Simulation summary

At the HSE06+D3 level, C20H24N4O10 (space group P-1) (at 1.5 GPa) shows an a-axis length of 7.763 Å, a unit-cell edge length b of 12.15 Å, a c lattice constant of 12.37 Å, a mass per unit volume of 1.613 g/cm³, an average nearest-neighbor distance of 1.143 Å and a d_min(H–first shell) of 0.982 Å. When C20H24N4O10 (P-1) is measured, a = 7.981, b = 12.549, c = 12.711 Å (single crystal, 90 K, single-crystal X-ray diffraction, on the paper's own axes).
According to r2SCAN, ordered W2.5Mo0.5Ni (space group P-4m2) has an a-axis length of 4.895 Å, a c lattice constant of 4.856 Å, a mass per unit volume of 16.16 g/cm³ and an average nearest-neighbor distance of 2.509 Å.
At the r2SCAN level, MgLa2 (space group I4/mmm) (pressure: 3 GPa) shows an a-axis length of 3.921 Å, a c lattice constant of 11.85 Å, a mass per unit volume of 5.509 g/cm³, an average nearest-neighbor distance of 3.340 Å, a d_min(Mg–first shell) of 3.340 Å and a largest Mg–ligand distance in the first coordination shell of 3.340 Å.
According to HSE06+D3, HfSe3 (space group Cmcm) (under biaxial strain of -1% in the (010) plane) has an a-axis length of 5.311 Å, a unit-cell edge length b of 19.41 Å, a c lattice constant of 3.674 Å, a mass per unit volume of 7.286 g/cm³, an average nearest-neighbor distance of 2.519 Å and a d_min(Hf–first shell) of 2.692 Å.
At the r²SCAN+D3(BJ) level, C10H6Cl2AuI4N2 (space group P-1) (under biaxial strain of -3% in the (001) plane) shows an a-axis length of 6.512 Å, a unit-cell edge length b of 8.330 Å, a c lattice constant of 9.077 Å, a mass per unit volume of 3.531 g/cm³, an average nearest-neighbor distance of 1.466 Å and a d_min(H–first shell) of 1.080 Å.
According to r2SCAN, Ag4In3 (space group I4/mmm) (pressure: 10 GPa) has an a-axis length of 3.537 Å, a c lattice constant of 20.30 Å, a mass per unit volume of 10.14 g/cm³, an average nearest-neighbor distance of 2.820 Å, a d_min(In–first shell) of 2.795 Å and a largest In–ligand distance in the first coordination shell of 3.056 Å.
According to r2SCAN, Ag9Cu (space group C2/m) (pressure: 4 GPa) has an a-axis length of 20.04 Å, a unit-cell edge length b of 2.836 Å, a c lattice constant of 5.765 Å, a mass per unit volume of 10.60 g/cm³, an average nearest-neighbor distance of 2.786 Å and a d_min(Cu–first shell) of 2.742 Å.
According to PBEsol, LaGa2Sb (space group P4/mmm) has an a-axis length of 4.573 Å, a c lattice constant of 4.431 Å, a mass per unit volume of 7.172 g/cm³ and an average nearest-neighbor distance of 3.184 Å.